At the HSE06 level, FrRbS in R-3m, rhombohedral shows a calculated smallest direct gap of 2.84 eV and a calculated Eg (with SOC) of 2.50 eV.
According to HSE06, Tm2GeO5 in P21/c, monoclinic (remark: 4f levels left out) has a calculated smallest direct gap of 5.66 eV.
At the HSE06 level, pyrochlore Pb2Ta2O7 shows a calculated smallest direct gap of 2.65 eV.
In experiments on CaSe (Fm-3m), the smallest direct gap is 4.9 eV (at an unstated temperature) and the band gap is 3.85 eV. According to HSE06, NaCl-type CaSe has a calculated smallest direct gap of 4.01 eV and a calculated Eg (with SOC) of 2.81 eV.
According to HSE06, TiO(TeO3) in Pnma, orthorhombic has a calculated smallest direct gap of 4.17 eV.
According to HSE06, Zn4O(SeO4)3 in F-43c, cubic has a calculated smallest direct gap of 5.54 eV, a calculated Eg (with SOC) of 5.48 eV, a density of 2.47 g/cm3 and a signed distance to the hull of all other phases (positive above) of 14 meV atom⁻¹.
According to r2SCAN+U+rVV10, LaFeO3 perovskite in Pnma, orthorhombic has a calculated smallest direct gap of 2.69 eV.
At the HSE06 level, Rb3V5O14 in P31m, trigonal shows a calculated smallest direct gap of 3.57 eV.
According to HSE06, La6O8(O2) in C2/m, monoclinic has a calculated smallest direct gap of 5.14 eV and a calculated Eg (with SOC) of 5.13 eV.
In experiments on GaAs0.5Sb0.5 (alloy, F-43m), the band gap is 0.81 eV. At the HSE06 level, CuPt-ordered Ga2SbAs in R3m, rhombohedral shows a calculated smallest direct gap of 0.10 eV and a calculated Eg (with SOC) of 0.00 eV.
At the HSE06 level, Cd2TeSe in P-4m2, tetragonal shows a calculated smallest direct gap of 1.36 eV and a calculated Eg (with SOC) of 1.11 eV.
According to HSE06, Cu2InGaS4 in I-42m, tetragonal has a calculated smallest direct gap of 1.43 eV.
According to HSE06, InGa2S3 in C2/c has a calculated smallest direct gap of 2.34 eV and a calculated Eg (with SOC) of 2.30 eV.
At the HSE06 level, InTaF8 in Cmmm, orthorhombic shows a calculated smallest direct gap of 6.30 eV and a calculated Eg (with SOC) of 6.19 eV.
According to HSE06, NaMgGeSe3 in C2/m, monoclinic has a calculated smallest direct gap of 3.03 eV and a calculated Eg (with SOC) of 2.94 eV.
According to r2SCAN, InGaAl2Sb4 in I-4, tetragonal has a calculated smallest direct gap of 1.01 eV.
At the HSE06 level, AgF3 in C2/c, monoclinic shows a calculated smallest direct gap of 1.71 eV and a calculated Eg (with SOC) of 1.72 eV.
According to HSE06, NaSrTeF in P4/nmm, tetragonal has a calculated smallest direct gap of 3.36 eV and a calculated Eg (with SOC) of 3.06 eV.
At the HSE06 level, BaSrOI2 in C2/m, monoclinic shows a calculated smallest direct gap of 4.55 eV.
At the HSE06 level, TlZnB5O10 in P21/c shows a calculated smallest direct gap of 3.72 eV.
At the HSE06 level, GdLu2H3O3 in Imm2, orthorhombic shows a calculated smallest direct gap of 4.91 eV and a calculated Eg (with SOC) of 4.79 eV.
According to HSE06+D3, InSbO3 in Pnma, orthorhombic has a calculated smallest direct gap of 3.36 eV, a calculated Eg (with SOC) of 3.26 eV, a density of 6.86 g/cm3 and a signed distance to the hull of all other phases (positive above) of 97 meV atom⁻¹.
At the HSE06 level, RhNbO4 in I41md shows a calculated smallest direct gap of 2.52 eV.
At the HSE06 level, Na3LiP2O7 in C2221, orthorhombic shows a calculated smallest direct gap of 7.17 eV.